When Cu2InGaO4 (copper indium gallium oxide) (space group P-3m1) (pressure: 6 GPa) is calculated with DFT (PBEsol), the unit-cell parameter a is 3.079 Å, the length of lattice vector c is 11.51 Å, the D_calc is 6.603 g/cm3, the mean nearest-neighbour distance is 1.881 Å, the minimum distance from Ga to its nearest neighbors is 2.018 Å and the maximum first-shell Ga–neighbour separation r_max is 2.018 Å.

We ran DFT (PBE) on ScInSi2O7 (space group C2) and found that its unit-cell parameter a is 6.646 Å, its unit-cell edge length b is 8.661 Å, its length of lattice vector c is 4.749 Å, its D_calc is 4.089 g/cm3, its mean nearest-neighbour distance is 1.728 Å and its β (conventional cell) is 103.0 deg.

When Hf4Zr6Cr3Ge (space group P63/mmc) is calculated with DFT (PBE), the unit-cell parameter a is 8.719 Å and the length of lattice vector c is 8.604 Å.

We ran DFT (PBEsol) on the Be-Re-Ga compound Be4ReGa (space group F-43m) and found that its unit-cell parameter a is 6.194 Å, its D_calc is 8.163 g/cm3 and its mean nearest-neighbour distance is 2.279 Å.

When Bi2FeAlO6 (bismuth iron aluminum oxide) (space group R3) (ε_biax = +3% in the (0001) plane) is calculated with r2SCAN meta-GGA (remark: not the ground state), the unit-cell parameter a is 5.647 Å, the length of lattice vector c is 13.48 Å, the D_calc is 7.987 g/cm3, the mean nearest-neighbour distance is 2.002 Å, the minimum distance from Al to its nearest neighbors is 1.902 Å and the maximum first-shell Al–neighbour separation r_max is 2.020 Å.

When RuCo2NiSi8 (ruthenium cobalt nickel silicide) (space group P2/m) (ε_biax = -1% in the (001) plane) is calculated with DFT (PBEsol), the unit-cell parameter a is 6.581 Å, the unit-cell edge length b is 3.763 Å, the length of lattice vector c is 6.700 Å, the D_calc is 5.336 g/cm3, the mean nearest-neighbour distance is 2.301 Å and the minimum distance from Co to its nearest neighbors is 2.264 Å.

We ran DFT (PBE) on Nb2Co12P7 (space group P-6) and found that its unit-cell parameter a is 8.863 Å and its length of lattice vector c is 3.518 Å.

When MgZnGa4O8 (magnesium zinc gallium oxide) (space group F-43m) is calculated with DFT (PBE), the unit-cell parameter a is 8.460 Å, the D_calc is 5.446 g/cm3 and the mean nearest-neighbour distance is 2.004 Å.

When HfTi3Si3Ge (space group Pm) (ε_biax = +1.2% in the (010) plane) is calculated with DFT (PBE), the unit-cell parameter a is 5.171 Å, the unit-cell edge length b is 3.675 Å, the length of lattice vector c is 6.768 Å, the D_calc is 6.184 g/cm3, the mean nearest-neighbour distance is 2.543 Å and the minimum distance from Ti to its nearest neighbors is 2.565 Å.

When Sr2PtO2S2 (space group Imm2) (pressure: 3 GPa) is calculated with DFT (PBE), the unit-cell parameter a is 4.073 Å, the unit-cell edge length b is 4.555 Å, the length of lattice vector c is 14.01 Å, the D_calc is 5.960 g/cm3, the mean nearest-neighbour distance is 2.265 Å and the minimum distance from O to its nearest neighbors is 2.032 Å.

When CuCrS2 (copper chromium sulfide) (space group R3m) is calculated with DFT (PBE), the unit-cell parameter a is 3.525 Å, the length of lattice vector c is 18.38 Å, the D_calc is 4.525 g/cm3 and the mean nearest-neighbour distance is 2.296 Å. Measurements on it find a = 3.47, c = 18.632 Å (trigonal layered R3m, ceramic, 300 K, powder XRD).

We ran DFT-LDA on Ge2SiN4 (space group Pm) (+1% uniaxial strain along [010]) and found that its unit-cell parameter a is 7.830 Å, its unit-cell edge length b is 3.035 Å, its length of lattice vector c is 7.840 Å, its D_calc is 4.711 g/cm3, its mean nearest-neighbour distance is 1.776 Å and its minimum distance from Si to its nearest neighbors is 1.729 Å.

When CdZnSSe (space group Pmm2) (+2.25% biaxial strain in the (100) plane) is calculated with DFT (PBEsol), the unit-cell parameter a is 3.928 Å, the unit-cell edge length b is 4.146 Å, the length of lattice vector c is 5.917 Å, the D_calc is 4.977 g/cm3, the mean nearest-neighbour distance is 2.440 Å and the minimum distance from Cd to its nearest neighbors is 2.554 Å.

When Ca2TiSiO6 (space group P4/mmm) is calculated with DFT (PBEsol), the unit-cell parameter a is 3.747 Å, the length of lattice vector c is 7.336 Å, the D_calc is 4.064 g/cm3, the mean nearest-neighbour distance is 1.964 Å, the minimum distance from O to its nearest neighbors is 1.717 Å and the maximum first-shell O–neighbour separation r_max is 1.874 Å.

When ordered Ge0.25Si0.75O2 (space group C2) (ε_biax = +3% in the (001) plane) is calculated with DFT (PBE), the unit-cell parameter a is 7.400 Å, the unit-cell edge length b is 7.393 Å, the length of lattice vector c is 7.080 Å, the D_calc is 2.443 g/cm3, the mean nearest-neighbour distance is 1.649 Å and the minimum distance from Si to its nearest neighbors is 1.633 Å.

We ran DFT (PBE) on ordered CdS0.6Se0.4 (space group Cm) and found that its unit-cell parameter a is 14.15 Å, its unit-cell edge length b is 4.266 Å, its length of lattice vector c is 10.45 Å, its D_calc is 4.939 g/cm3, its mean nearest-neighbour distance is 2.589 Å and its β (conventional cell) is 119.6 deg.

We ran DFT (PBEsol) on LaCrAsS (space group P4/nmm) and found that its unit-cell parameter a is 4.529 Å, its length of lattice vector c is 8.505 Å, its D_calc is 5.671 g/cm3 and its mean nearest-neighbour distance is 2.619 Å.

We ran PBE+U on Li4Ti3V2O12 (space group P-3) and found that its unit-cell parameter a is 5.116 Å and its length of lattice vector c is 9.426 Å.

When a 2D slab of SnPtS4 (tin platinum sulfide) (uniaxial strain of +2% parallel to the shortest primitive vector) is calculated with r2SCAN meta-GGA, the unit-cell parameter a is 3.679 Å, the unit-cell edge length b is 6.204 Å, the mean nearest-neighbour distance is 2.429 Å, the vertical distance between the top and bottom atoms is 2.782 Å, the minimum distance from Pt to its nearest neighbors is 2.397 Å and the maximum first-shell Pt–neighbour separation r_max is 2.414 Å.

We ran PBE+U on GdOs4B4 (gadolinium osmium boride) (space group P4_2/n) and found that its unit-cell parameter a is 7.576 Å and its length of lattice vector c is 4.019 Å.

When o-HfO2 (space group Pca2_1) (ε_[100] = +2%, uniaxial) is calculated with DFT (PBEsol), the unit-cell parameter a is 5.309 Å, the unit-cell edge length b is 4.967 Å, the length of lattice vector c is 5.003 Å, the D_calc is 10.60 g/cm3, the mean nearest-neighbour distance is 2.052 Å and the minimum distance from Hf to its nearest neighbors is 2.024 Å. Experimentally, unstrained HfO2 (phase not stated) has a density of 10.1 g/cm³.

When ordered W0.875Mo0.125 (space group C2/m) (ε_biax = -2.4% in the (001) plane) is calculated with r2SCAN meta-GGA, the unit-cell parameter a is 5.351 Å, the unit-cell edge length b is 8.742 Å, the length of lattice vector c is 5.586 Å, the D_calc is 18.58 g/cm3, the mean nearest-neighbour distance is 2.675 Å and the minimum distance from W to its nearest neighbors is 2.675 Å.

We ran DFT (PBEsol) on Pb2HfTiO6 (space group P4/mmm) and found that its unit-cell parameter a is 4.048 Å, its length of lattice vector c is 7.999 Å, its D_calc is 9.335 g/cm3 and its mean nearest-neighbour distance is 2.140 Å.

When BiNbO4 (space group P-4m2) is calculated with DFT (PBE), the unit-cell parameter a is 3.609 Å, the length of lattice vector c is 5.912 Å, the D_calc is 7.891 g/cm3 and the mean nearest-neighbour distance is 2.130 Å. Measurements on BiNbO4 (phase not stated) find a density of 7.297 g/cm³ (from XRD lattice parameters).

When B2 NiAl is calculated with DFT (PBEsol), the unit-cell parameter a is 2.863 Å, the D_calc is 6.064 g/cm3, the mean nearest-neighbour distance is 2.479 Å, the minimum distance from Al to its nearest neighbors is 2.479 Å and the maximum first-shell Al–neighbour separation r_max is 2.479 Å. In experiments on it, a = 2.91 Å (β, ordered bcc) and the density is 5.86 g/cm³.

When TaWSe4 (tantalum tungsten selenide) (space group P-6m2) (ε_biax = +1.5% in the (0001) plane) is calculated with rev-vdW-DF2, the unit-cell parameter a is 3.426 Å, the length of lattice vector c is 12.90 Å, the D_calc is 8.618 g/cm3, the mean nearest-neighbour distance is 2.586 Å, the minimum distance from Se to its nearest neighbors is 2.571 Å and the maximum first-shell Se–neighbour separation r_max is 2.601 Å. In the lab, unstrained W0.50Ta0.50Se2 (alloy, CdCl2 type, R-3m) shows a density of 8.999 g/cm³ (powder, X-ray density).

We ran DFT (PBE) on the Ni-Ag-Cu-Sn compound Ni3AgCu2Sn2 (space group Cmmm) (ε_biax = -0.8% in the (100) plane) and found that its unit-cell parameter a is 8.024 Å, its unit-cell edge length b is 14.55 Å, its length of lattice vector c is 3.945 Å, its D_calc is 9.350 g/cm3, its mean nearest-neighbour distance is 2.628 Å and its minimum distance from Sn to its nearest neighbors is 2.565 Å.

When AgCu5Cl6 (silver copper chloride) (space group P3m1) is calculated with DFT-LDA, the unit-cell parameter a is 3.674 Å, the length of lattice vector c is 19.03 Å, the D_calc is 4.762 g/cm3, the mean nearest-neighbour distance is 2.254 Å, the minimum distance from Cl to its nearest neighbors is 2.219 Å and the maximum first-shell Cl–neighbour separation r_max is 2.435 Å.

When the Gd-Co-Ni compound GdCoNi4 (space group Cmmm) (ε_[100] = +0.5%, uniaxial) is calculated with DFT (PBEsol), the unit-cell parameter a is 4.907 Å, the unit-cell edge length b is 8.259 Å, the length of lattice vector c is 3.903 Å, the D_calc is 9.469 g/cm3, the mean nearest-neighbour distance is 2.449 Å and the minimum distance from Gd to its nearest neighbors is 2.790 Å.

When the Cr-Fe-Cu-Ga compound CrFeCuGa (space group P4mm) (pressure: 12 GPa) is calculated with DFT (PBE), the unit-cell parameter a is 2.860 Å, the length of lattice vector c is 5.884 Å, the D_calc is 8.321 g/cm3, the mean nearest-neighbour distance is 2.465 Å, the minimum distance from Ga to its nearest neighbors is 2.450 Å and the maximum first-shell Ga–neighbour separation r_max is 2.860 Å.

We ran DFT (PBE) on Hf2WTiO8 (hafnium tungsten titanium oxide) (space group C2/m) (ε_biax = -0.8% in the (010) plane) and found that its unit-cell parameter a is 9.562 Å, its unit-cell edge length b is 6.273 Å, its length of lattice vector c is 4.762 Å, its D_calc is 8.335 g/cm3, its mean nearest-neighbour distance is 2.012 Å and its minimum distance from Hf to its nearest neighbors is 2.069 Å.

We ran r2SCAN meta-GGA on Mo3P (molybdenum phosphide) (space group I-42m) and found that its unit-cell parameter a is 9.805 Å, its length of lattice vector c is 4.821 Å, its D_calc is 9.138 g/cm3, its mean nearest-neighbour distance is 2.467 Å, its minimum distance from P to its nearest neighbors is 2.435 Å and its maximum first-shell P–neighbour separation r_max is 2.507 Å. In experiments on it, a = 9.791, c = 4.826 Å (tetragonal alpha-V3S type, 300 K, powder XRD) and the density is 9.07 g/cm³ (tetragonal).